| formula | symmetry | case | functional | remark | result | experiment |
|---|---|---|---|---|---|---|
| MgSn3O4 | Cm | - | r2SCAN+rVV10 | - | mean atomic volume 15.9 Å³/atom | - |
| AlTaO4 | Cmmm | +2% biaxial strain in the (100) plane | HSE06@PBE | - | calculated min. direct gap 3.865 eV | - |
| thallium monobromide | - | atomically thin sheet | PW91 | - | E_vac − E_VBM 5.45 eV | - |
| Li2FeP2S6 | P312 | - | GGA-PBEsol | - | mean atomic volume 18.0 Å³/atom | - |
| Hf3Zr2Se10 | P-3m1 | - | PBE+D3(BJ) | - | mean atomic volume 24.3 Å³/atom | - |
| PbAs2S4 | Pnma | - | GGA-PBE | - | mean atomic volume 23.5 Å³/atom | volume = 23.16 Å³/atom (diffraction) |
| Cd3ZnS3Se | R3m | - | PBEsol+U | - | electron effective mass m* 0.12 m_e | - |
| WMoMnB2 | Cmmm | -1.5% biaxial strain in the (001) plane | GGA-PBEsol | - | unit-cell parameter a 7.992 Å; unit cell dimension b 8.007 Å; unit-cell parameter c 3.189 Å; ρ_calc 11.60 g cm⁻³; avg. NN distance rNN 2.111 Å; smallest first-neighbour distance of molybdenum 2.299 Å | - |
| LaYAl2O6 | Imm2 | - | revTPSS | - | mean atomic volume 10.6 Å³/atom | - |
| Sr2NbSnO6 | I4/m | - | GGA-PBEsol | - | mean atomic volume 13.7 Å³/atom | - |
| NiPt5GeSi5 | Pm | - | GGA-PBE | - | density of states within about 0.4 eV of the Fermi energy 0.232 states/eV per atom | - |
| Cs4HfSnI12 | R-3m | - | MS2 | - | electron effective mass m* 0.51 m_e | - |
| Al7GaN4P4 | Pm | pressure: 2 GPa | GGA-PBEsol | - | unit-cell parameter a 5.968 Å; unit cell dimension b 3.449 Å; unit-cell parameter c 11.41 Å; ρ_calc 3.100 g cm⁻³; avg. NN distance rNN 2.040 Å; smallest first-neighbour distance of phosphorus 2.221 Å | - |
| rock-salt RbI | Fm-3m | - | GGA-PBEsol | without LO-TO splitting | top zone-centre optical mode 74 1/cm | RbI (Fm-3m): highest zone-centre phonon = 76 cm⁻¹ (film, far-infrared transmission) |
| LaAgPbSb | P4/nmm | - | PET-OMAD-S (machine-learned potential) | - | bulk modulus 58 GPa | - |
| WMo2ReS8 | Pmm2 | +1.5% uniaxial strain along [001] | PBE+D3(BJ) | - | strain energy per atom 2.155 meV per atom; tension-positive uniaxial stress 2.676 GPa | - |
| TaNbTe5 | Pm | - | GGA-PBE | - | formation energy per atom -0.02 eV atom⁻¹ | - |
| CaTl2Si2 | P4mm | ε_biax = -0.5% in the (110) plane | GGA-PBE | doubtful | density of states within about 0.2 eV of the Fermi energy 0.274 states/eV per atom | - |
| MgZn4O5 | I-4m2 | (100)-plane biaxial strain: -4.5%, cell clamped out of plane | GGA-PBE | - | electron effective mass m* 0.21 m_e | - |
| CuAu-ordered Ga2PAs | P-4m2 | - | GGA-PBE | - | mean atomic volume 22.2 Å³/atom | - |
| MgZn3O4 | I-42m | - | GGA-PBE | doubtful: it includes the strain energy of another functional's geometry | formation energy per atom -1.71 eV atom⁻¹ | - |
| Mg10ZnPb | P-62m | (0001)-plane biaxial strain: +1.5%, cell clamped out of plane | GGA-PBEsol | - | avg. NN distance rNN 3.083 Å; smallest first-neighbour distance of zinc 3.031 Å; distance from Zn to its farthest first-shell neighbor 3.220 Å | - |
| NaLiPd6 | C2/m | ε_biax = +1% in the (001) plane | r²SCAN | - | density of states within about 0.2 eV of the Fermi energy 1.051 states/eV per atom; strain energy per atom 1.112 meV per atom; average of the two in-plane principal stresses (tension taken as positive) 1.299 GPa | - |
| Al2PAs | R3m | - | GGA-PBEsol | - | electron effective mass m* 0.31 m_e | - |
| β-PdCu | - | - | GGA-PBEsol | without LO-TO splitting | top zone-centre optical mode 223 1/cm | - |
| Fe4SbAs | P4mm | ε_biax = -1.2% in the (110) plane | GGA-PBEsol | - | total magnetic moment per atom 1.14 Bohr magnetons per atom | - |
| Ba4Ti2PtO10 | Cmce | +3% uniaxial strain along [010], other dimensions held | GGA-PBEsol | doubtful | hole eff. mass (directional harmonic avg.) 2.811 m_e | - |
| Co2PtNi | Pmmm | - | LDA | - | density of states within about 0.2 eV of the Fermi energy 1.180 states/eV per atom; ⟨vF⟩ 2.768 10⁵ m/s; spin polarization near the Fermi level -71.79 %; largest on-site spin moment 1.831 Bohr magnetons | - |
| Ge3Cl8 | P2_1/c | +0.8% [010] uniaxial strain | rev-vdW-DF2 | - | calculated min. direct gap 1.538 eV | - |
| ScGe2InTe5 | P3m1 | ε_biax = -0.5% in the (0001) plane | rVV10 | - | DOS(EF) 0.173 states/eV per atom; strain energy per atom 0.372 meV per atom; average of the two in-plane principal stresses (tension taken as positive) -0.369 GPa | - |
| Cd3Se2Te | P3m1 | ε_biax = +2% in the (0001) plane | LDA | - | mean atomic volume 30.1 Å³/atom | - |
| LuMn5 | P6/mmm | on the lattice of LuNi5 | r²SCAN | - | density of states within about 0.2 eV of the Fermi energy 1.252 states/eV per atom; spin polarization near the Fermi level -9.24 %; largest on-site spin moment 2.597 Bohr magnetons | - |